With HSE06 hybrid DFT, we obtain for a (100)-oriented surface of CaMgCu (Pbcm) (d_slab = 5.7 Å) a calculated band gap of 0.0 eV. Calculations on a (110) thin film of KNa2P (thickness ≈ 8 Å, indices referred to the ordered cell, Li substituted for the outermost Na) with HSE06 hybrid DFT yield a calculated band gap of 0.8 eV. With HSE06 hybrid DFT, we obtain for Ti4Zr2Co5Rh (I4/mmm) a calculated band gap of 0.0 eV. With HSE06 hybrid DFT, we obtain for Nb5Al (Cmmm) a calculated band gap of 0.0 eV. With HSE06+D3, we obtain for an isolated sheet of Sb4STe5 (C2/m) (1L) a calculated band gap of 0.9 eV. Calculations on CaCu4P2 (P42/mnm) with r2SCAN meta-GGA yield a calculated band gap of 0.0 eV. With HISS, we obtain for a (001)-oriented surface of Zn2WO4 (C2/c) (d_slab = 6.5 Å) (remark: doubtful: the cells may differ in a second way, such as a distortion that only some of them made, so their differences needn't come from the stated change) a calculated band gap of 2.6 eV. Calculations on a (001) thin film of BaMg2Au (thickness ≈ 13 Å, indices referred to the ordered cell, In substituted for the outermost Mg) with GGA-PBEsol yield a calculated band gap of 0.0 eV. Calculations on a (010)-oriented surface of Ta4TiC5 (Immm) (d_slab = 8.8 Å) with N12 yield a calculated band gap of 0.0 eV. Calculations on the (100) surface of CoCrAs2 (Pmn21) (10.4 Å film) with GGA-PBEsol yield a calculated band gap of 0.0 eV. Calculations on a (11-20)-oriented surface of SrPtZn (P63/mmc) (d_slab = 8.7 Å) with vdW-DF2 yield a calculated band gap of 0.0 eV. With HSE06 hybrid DFT, we obtain for a (100)-oriented surface of LuAg4 (I4/m) (d_slab = 9.9 Å) a calculated band gap of 0.0 eV. With HSE06 hybrid DFT, we obtain for CrTiHfN3 (P3m1) (remark: not the ground state) a calculated band gap of 0.0 eV. With rVV10, we obtain for a sheet of Zr3Se4Te2 (C2/m) (1 layer) a calculated band gap of 0.0 eV. Calculations on a (11-20)-oriented surface of Ca4Ag2InGa (R-3m) (d_slab = 5.2 Å) with GGA-PBEsol yield a calculated band gap of 0.0 eV. Calculations on a (10-11)-oriented surface of corundum-type vanadium sesquioxide (d_slab = 4.0 Å) with r2SCAN meta-GGA yield a calculated band gap of 0.0 eV. When bulk V2O3 (C2/c) is measured, the band gap is 0.6 eV (at an unstated temperature). Calculations on a (100)-oriented surface of BeCN2 (I-4m2) (d_slab = 5.9 Å) with HSE06 hybrid DFT yield a calculated band gap of 5.5 eV. With HSE06 hybrid DFT, we obtain for a (11-20)-oriented surface of calcium nitride chloride (P63/mmc) (d_slab = 5.4 Å) a calculated band gap of 1.6 eV. Calculations on Mn3Cu4Ge2 (P-62m) with HISS yield a calculated band gap of 0.0 eV. With HSE06 hybrid DFT, we obtain for Be2Zr (P6/mmm) a calculated band gap of 0.0 eV. Calculations on Ba2YTaO6 (I4/m) with DD-r2SCANH yield a calculated band gap of 5.9 eV. In the lab, Ba2YTaO6 (Fm-3m) shows a band gap of 4.6 eV (powder, diffuse reflectance). Calculations on a (001)-oriented surface of Sc6MnGa5 (Immm) (d_slab = 13.9 Å) with GGA-PBEsol yield a calculated band gap of 0.0 eV. Calculations on TaRh4Al5 (P4/mmm) with r2SCAN meta-GGA yield a calculated band gap of 0.0 eV. Calculations on Sc8C2TeSeS2 (C2/m) with GGA-PBEsol yield a calculated band gap of 0.0 eV.